Computed values

crystal & space group & system & theory & result & experiment \\
\hline
Co$_{3}$Cu$_{3}$Sn$_{2}$ & Pmm2, no. 25 & uniaxial [100] strain of +1.2% & SevenNet-0 (machine-learned potential) & cell volume per atom 13.5 A^3/atom & - \\
HCl & I4mm, no. 107 & pressure: 3 GPa & r²SCAN+D3(BJ) & calculated electronic band gap 5.11 eV & - \\
Sr$_{2}$HfTiO$_{6}$ & P4/mmm, no. 123 & uniaxial [100] strain of -0.5% & PBEsol & ΔE vs. the undeformed cell 0.288 meV per atom; uniaxial stress (tension positive) -1.309 GPa & - \\
SnO$_{2}$ & P6$_{2}$22, no. 180 & - & HSE06@PBE & calculated electronic band gap 3.62 eV & SnO2 (rutile, P42/mnm): band gap = 3.8 eV (powder, UV-vis-NIR diffuse reflectance) \\